Task: estimate the DFT-HSE06 result for SrHgTe2 in C2/m, monoclinic.
Answer: calculated smallest direct band-gap energy E_g,dir 1.84 eV

Task: estimate the PBE0 result for Cs2HfF6 in P-3m1.
Answer: calculated bandgap 10.2 eV

Task: estimate the DFT-r2SCAN result for Sr2MnO3F in P4/nmm, tetragonal.
Answer: density 5.14 g/cm^3, energy relative to the most stable decomposition products 27 meV per atom and E_coh 5.33 eV atom⁻¹

Q: What does DFT-PBE give for Y2PtI2 in P-3m1?
A: The density is 5.96 g/cm^3, the E_coh is 4.59 eV atom⁻¹ and the DOS at the Fermi level is 0.32 per eV per atom.

Q: What does DFT-HSE06 give for Bi2SeS2 in P3m1?
A: The calculated bandgap is 1.2 eV.

Q: What does optB86b-vdW give for SrPbSb2 in P4/mmm, tetragonal?
A: The density is 7.50 g/cm^3, the energy relative to the most stable decomposition products is 62 meV per atom and the DOS at the Fermi level is 0.55 per eV per atom.

Q: What does r²SCAN+rVV10 give for Na2CaZn3As4 in P21/m, monoclinic?
A: The formation energy is -0.6 eV atom⁻¹.

Task: estimate the r²SCAN+rVV10 result for Li5BO4 in I41/amd, tetragonal.
Answer: formation energy -2.0 eV atom⁻¹

Task: estimate the r²SCAN+rVV10 result for Bi2SnTe4 in R-3m, rhombohedral.
Answer: calculated bandgap 0.7 eV

Q: What does DFT-PBE give for tetragonal WSi2 in I4/mmm, tetragonal?
A: The total magnetic moment per atom is 0.0 μB per atom.

Task: estimate the DFT-HSE06 result for LaAs2 in P21/c.
Answer: calculated smallest direct band-gap energy E_g,dir 1.21 eV

Task: estimate the r²SCAN+U result for La2CoTiO6 in C2/m, monoclinic.
Answer: site magnetic moment (max.) 2.59 μB, saturation magnetic polarisation J_s 0.00 T and energy of the lowest non-ferromagnetic order relative to the ferromagnetic state -5 meV per magnetic atom
Measurements on La2CoTiO6 (P21/c) find an ordered moment of 2.88 μB (for Co, 1.5 K, neutron powder diffraction).